Simulation summary

| compound | symmetry | system | functional | remark | result | observed |
|---|---|---|---|---|---|---|
| 2H-NbS2 | P6_3/mmc | Ce substitutional on Nb, doped with 5.56% cerium | HSE06+D3(BJ) | doubtful: the cells may differ in a second way, such as a distortion that only some of them made, so their differences needn't come from the stated change | density of states N(E) averaged over approximately E_F ± 0.4 eV 0.446 states/eV per atom | - |
| SrVNiAs2 | I-4m2 | neutral vacancy on the Ni sublattice, 25 atoms/cell | optPBE-vdW | - | density of states N(E) averaged over approximately E_F ± 0.4 eV 0.536 states/eV per atom; spin polarization around the Fermi energy 45.75 %; total magnetic moment per cell 4.99 μB; highest spin magnetic moment among all atomic sites 1.182 μB | - |
| FeN2 | Pnnm | - | DFT (r2SCAN) | - | density of states N(E) averaged over approximately E_F ± 0.4 eV 0.731 states/eV per atom | - |
| Rh4Zn2SnSi | P4/mmm | - | DFT (r2SCAN) | - | density of states N(E) averaged over approximately E_F ± 0.4 eV 0.305 states/eV per atom | - |
| Pt13Ni3 | Amm2 | Co substitutional on Ni (next to 2 Ni and 10 Pt), substituted fraction x = 1/6 | DFT (r2SCAN) | - | density of states N(E) averaged over approximately E_F ± 0.4 eV 1.113 states/eV per atom; spin polarization around the Fermi energy -29.20 %; total magnetic moment per cell 14.62 μB; highest spin magnetic moment among all atomic sites 2.270 μB | - |
| ScRh3Si7 | R-3c | Sn substituting for Si (9-fold site), 1 in 28 | vdW-DF3-opt1 | - | density of states N(E) averaged over approximately E_F ± 0.4 eV 0.227 states/eV per atom | - |
| Ta2RuCoSi2 | R-3m | neutral interstitial H, 24 atoms/cell | r2SCAN+SOC | - | density of states N(E) averaged over approximately E_F ± 0.4 eV 0.568 states/eV per atom | - |
| Y3InN2 | P6_3/mmc | Lu substitutional on Y (3-fold site), substituted fraction x = 1/18 | DFT (PBEsol) | - | density of states N(E) averaged over approximately E_F ± 0.4 eV 0.417 states/eV per atom | - |
| HfZr4Ag | P4/mmm | - | TM | - | density of states N(E) averaged over approximately E_F ± 0.4 eV 1.128 states/eV per atom | - |
| GdB4 | P4/mbm | - | DFT (r2SCAN) | - | density of states N(E) averaged over approximately E_F ± 0.4 eV 0.125 states/eV per atom; spin polarization around the Fermi energy -15.53 %; highest spin magnetic moment among all atomic sites 6.996 μB | ordered moment 7.14 μB (for Gd, give or take 0.17, at 2.2 K, by spherical neutron polarimetry, on a single crystal) |
| Ti2CoNi2Si4 | P3m1 | - | SOGGA | - | density of states N(E) averaged over approximately E_F ± 0.4 eV 0.354 states/eV per atom | - |
| Mo7CrN8 | P3m1 | W substitutional on Mo (site 3 of 3), substituted fraction x = 1/14 | TM | - | density of states N(E) averaged over approximately E_F ± 0.4 eV 0.412 states/eV per atom | - |